Computed values

crystal; space group; theory; computed band gap [eV]; observed
CdAg2SiS4; Pc; HSE06; 2.6; CdAg2SiS4 (Pmn21): band gap 2.56 eV (powder, diffuse reflectance)
Sn3AgLa3; C2/m; PBEsol; 0.0; -